Simulation summary

[r2SCAN meta-GGA] ScMg₉N₂ [R3m]: volume per atom = 18.8 Å³/atom
[r2SCAN meta-GGA] ZnAl₂SiN₄ [P2₁]: volume per atom = 10.3 Å³/atom
[r2SCAN+rVV10] LiVMoO₆ [R3]: volume per atom = 10.8 Å³/atom
[r2SCAN meta-GGA] AlTaO4 [P2/c]: volume per atom = 10.0 Å³/atom; vs lab value: AlTaO4 (C2/m): volume = 11.73 Å³/atom (diffraction)
[r2SCAN+rVV10] HgCdAsBr [Pmma]: volume per atom = 30.4 Å³/atom
[HSE06 hybrid DFT] Cu2GeO3 [C2/c]: volume per atom = 12.3 Å³/atom
[rev-vdW-DF2] BeTa₄Te₄ [Pbam]: volume per atom = 25.2 Å³/atom
[r2SCAN meta-GGA] NaIn₂S₃ [P3̄m1]: volume per atom = 21.4 Å³/atom
[r2SCAN meta-GGA] MgAl2Zr6N9 [R3m]: volume per atom = 11.8 Å³/atom
[r2SCAN+rVV10] cubic HgTe [F4̄3m]: volume per atom = 34.8 Å³/atom; vs lab value: volume = 33.70 Å³/atom (diffraction)
[r2SCAN meta-GGA] NiTe [R3̄m]: volume per atom = 20.4 Å³/atom; vs lab value: NiTe (P63/mmc): volume = 18.15 Å³/atom (diffraction)
[r2SCAN+U] ilmenite-type NiMnO₃: volume per atom = 9.5 Å³/atom